Compound; Symmetry; Case; experiment; Theory; Result
rubidium silver platinum fluoride RbAgPtF6; P312; -; -; r2SCAN-L; energy of formation -1.81 eV per atom
iridium boride IrB; P-6m2; -; -; optB88-vdW; "density of states within about 0.2 eV of the Fermi level 0.424 states/eV per atom; mean Fermi velocity 4.133 10⁵ m/s"
beta-InSe; -; -1% uniaxial strain along [11-20]; unstrained InSe (P63/mmc): band gap 1.28 eV; r2SCAN+D4; calculated smallest direct gap 0.950 eV
Hf-Ni-Cu-Al compound HfNiCuAl; F-43m; -; -; HSE06; volume 14.3 Å³ per atom
Sc5FeTe6; P-31m; -; -; r2SCAN; volume 25.2 Å³ per atom
indium gallium aluminum phosphide In2GaAl3P6; P3m1; -; -; PBEsol; volume 22.0 Å³ per atom
CdCN2; I-4m2; -; CdCN2 (R-3m): volume 13.10 Å³/atom (diffraction); LDA; volume 15.6 Å³ per atom
GaAlNP; Pmc21; -; -; PBEsol; volume 15.0 Å³ per atom
Fe-Pd-Au compound Fe2Pd3Au; P4/mmm; -; -; PBEsol; net moment 1.14 μB per atom
cadmium mercury zinc telluride Cd2HgZnTe4; Pm; -; -; r2SCAN; volume 33.5 Å³ per atom
Pb2Ge7Si3; P3m1; -; -; PBEsol; bulk modulus 60 GPa
Cd2SnSiP4; I-4; -2.4% biaxial strain in the (110) plane; -; PET-OMat-S (machine-learned potential); volume 23.2 Å³ per atom